{"compound": "Nd3S4", "space_group": "I-42d", "method": "r2SCAN+rVV10", "remark": "4f moments left out", "net spin moment [μB per atom]": 0.0}
{"compound": "AlFeK2O4", "space_group": "I-4", "method": "r2SCAN+U", "V/N [A^3/atom]": 15}
{"compound": "α-VO(SO4)", "space_group": "P4/n", "method": "r2SCAN+U+rVV10", "remark": "the magnetic order is undecided", "net spin moment [μB per atom]": 0.1}
{"compound": "HfC2N4", "space_group": "Pbcn", "method": "r2SCAN+rVV10", "V/N [A^3/atom]": 15}
{"compound": "TiCrBiPbO6", "space_group": "R3", "method": "r2SCAN+U", "V/N [A^3/atom]": 12}
{"compound": "Ti4CAs3", "space_group": "P63/mmc", "method": "r²SCAN", "V/N [A^3/atom]": 15}
{"compound": "ordered Cd0.5Zn0.5Sb2", "space_group": "P212121", "method": "r²SCAN", "V/N [A^3/atom]": 33}
{"compound": "Hf3ON3", "space_group": "P4/mmm", "method": "r²SCAN", "net spin moment [μB per atom]": 0.0}
{"compound": "Zn2SiO4-III", "space_group": "Pnma", "method": "r2SCAN+rVV10", "V/N [A^3/atom]": 12, "measured": "Zn2SiO4 (R-3): volume 12.52 Å³/atom (diffraction)"}
{"compound": "Bi4Ba3O12", "space_group": "Im-3", "method": "PBEsol", "logarithmic average phonon frequency ω_log [meV]": 37.4, "clean-limit London penetration depth [nm]": 85, "superconducting coherence length in the clean limit [nm]": 380, "Fermi-surface variation of the superconducting energy gap Δ [%]": 17, "λ × mean-squared phonon energy [meV²]": 1016}
{"compound": "Co3MnY2(01-12) surface", "space_group": "R-3m", "method": "r²SCAN", "work function φ [eV]": 3.2}
{"compound": "Ge3Si", "space_group": "P-4m2", "method": "HSE06", "E_f [eV/atom]": 0.0}
{"compound": "PbTe", "space_group": "P63/mmc", "method": "r2SCAN+rVV10", "K0 [GPa]": 45, "measured": "PbTe (Fm-3m): bulk modulus 39.8 GPa"}
{"compound": "SnMgTl2Se4", "space_group": "I-42m", "method": "HSE06", "calculated Eg [eV]": 1.1}
{"compound": "NaBa3RuS6", "space_group": "R-3c", "method": "r²SCAN", "calculated Eg [eV]": 0.5}
{"compound": "Pt3Ir2P10(001) surface", "space_group": "Pc", "method": "r²SCAN", "remark": "may be polar", "surface energy γ [J m⁻²]": 1.8}
{"compound": "NO2F", "space_group": "C2/c", "method": "BSE on r2SCAN", "linear dichroism in F K-edge XAS [Mb]": 12.18, "BSE depth of the lowest-energy F K-edge XAS peak below the CBM [eV]": 6.2}
{"compound": "Rb2Cs2Se", "space_group": "P-42m", "method": "PBEsol", "crystal density [g/cm^3]": 2.74, "decomposition energy (negative if stable) [meV/atom]": 100, "electronic DOS g(EF) [per eV per atom]": 0.46}
{"compound": "Hf2PbSrO6", "space_group": "Pmn21", "method": "r²SCAN", "K0 [GPa]": 153}
{"compound": "Sn3AgPt2Th2Tm", "space_group": "P3m1", "method": "HSE06", "remark": "4f levels left out", "calculated min. direct gap [eV]": 1.10, "calculated electronic band gap Eg with SOC included [eV]": 0.40}
{"compound": "BeZnSe2", "space_group": "R3m", "system": "temperature: 300", "method": "Boltzmann equation in r2SCAN+rVV10", "isotropically averaged lattice contribution to the thermal conductivity at 300 K (vdW-corrected r2SCAN) [W/m·K]": 23.3, "κ_lat along the lowest-conductivity axis (T = 300 K, BTE, r²SCAN) [W/m·K]": 19.97, "κL anisotropy (max/min) at 300 K from the r²SCAN phonon BTE": 1.25, "mean phonon Γ/ω at 300 K (r2SCAN BTE) [%]": 0.66, "wave-like tunneling fraction of the lattice thermal conductivity at 300 K from the Boltzmann transport equation with r2SCAN [%]": 0.28}
{"compound": "WCrFe2N4", "space_group": "Cmcm", "method": "r²SCAN", "maximum local moment m_max [μB]": 3.27, "magnetization [T]": 0.00, "spin polarization ratio at the Fermi energy (absolute value) [%]": 0.00, "energy change from FM to the most stable non-FM ordering [meV per magnetic atom]": -221.8}
{"compound": "Bi3Pt", "space_group": "Im-3", "method": "r2SCAN+rVV10", "crystal density [g/cm^3]": 11.41, "decomposition energy (negative if stable) [meV/atom]": 56, "cohesive energy of the solid [eV/atom]": 3.59, "electronic DOS g(EF) [per eV per atom]": 0.54}
{"compound": "MoKSbO5", "space_group": "P21/c", "method": "r2SCAN+rVV10", "elastic shear modulus [GPa]": 17, "Young's modulus [GPa]": 44}